Computed values

At the LDA level, diamond cubic silicon(001) (10.9 Å film, hydrogen-capped) shows a calculated direct band gap of 1.128 eV. Experimentally, bulk Si (Fd-3m) has a smallest direct gap of 3.4 eV (300 K).

At the LDA level, the (11-20) surface of Zn2SSe (R3m) (3.9 Å film) shows a calculated direct band gap of 3.088 eV.

At the PBE0@PBE level, Al2GaAs3(11-20) (P3m1, no. 156) (6.0 Å film) shows a calculated direct band gap of 1.787 eV.

According to HSE06@PBE, a nanosheet of α-lead(II) oxide (4 layers) has a calculated direct band gap of 2.930 eV. When bulk PbO (P4/nmm) is measured, the smallest direct gap is 2.84 eV (300 K, optical absorption).

According to PBEsol, a (001) slab of HfO2 (hafnium oxide) (Pbca, no. 61) (5.0 Å film) has a calculated direct band gap of 3.167 eV. As measured, bulk HfO2 (monoclinic, P21/c) has a smallest direct gap of 5.61 eV (powder, 300 K, diffuse reflectance).

At the PBEsol level, a (100) slab of ZrGeO4 (zirconium germanate) (I-4m2, no. 119) (3.9 Å film) shows a calculated direct band gap of 3.285 eV.

At the PBE level, Ta2O5 (tantalum pentoxide) (Cmmm, no. 65) shows a calculated direct band gap of 2.825 eV. In the lab, Ta2O5 (Amm2) shows a band gap of 4.0 eV (powder, diffuse reflectance).

At the HSE06@PBE level, Li2PdO2 (Immm) shows a calculated direct band gap of 3.566 eV.